Simulation summary

- β-pyrochlore RbOs2O6: vdW-DF3-opt2 cell volume per atom 14.5 Å³ per atom; vs experiment: volume = 14.34 Å³/atom (2 K, diffraction)
- NaBrO3 in P213: vdW-DF3-opt2 cell volume per atom 14.8 Å³ per atom; vs experiment: volume = 15.09 Å³/atom (diffraction)
- crednerite CuMnO2: revPBE cell volume per atom 12.2 Å³ per atom; vs experiment: volume = 11.38 Å³/atom (diffraction)
- β-K2SO4-type thallium(I) selenate: vdW-DF2 cell volume per atom 20.8 Å³ per atom; vs experiment: volume = 18.84 Å³/atom (291 K, diffraction)
- iseite (Mn2Mo3O8): PBE0 cell volume per atom 11.4 Å³ per atom; vs experiment: volume = 11.50 Å³/atom (diffraction)
- CrB-type niobium monoboride: AM05 cell volume per atom 11.2 Å³ per atom; vs experiment: volume = 11.39 Å³/atom (diffraction)
- chalcopyrite cadmium germanium arsenide in I-42d: PBEsol, at 300 K with vibrations, on the crystal relaxed again in that cell volume per atom 25.1 Å³ per atom
- LiN3 in C2/m: PBE0 cell volume per atom 11.0 Å³ per atom
- black orthorhombic caesium lead iodide: optB86b-vdW cell volume per atom 46.5 Å³ per atom; vs experiment: volume = 44.39 Å³/atom (293 K, diffraction)
- hexagonal sodium antimonide: r2SCAN+D4 cell volume per atom 28.9 Å³ per atom; vs experiment: volume = 29.48 Å³/atom (diffraction)
- CeNiC2 in Amm2: r2SCAN+rVV10 cell volume per atom 13.0 Å³ per atom
- alpha-iron tetraphosphide: HSE06+D3 cell volume per atom 13.7 Å³ per atom; vs experiment: FeP4 (C2221): volume = 14.13 Å³/atom (diffraction)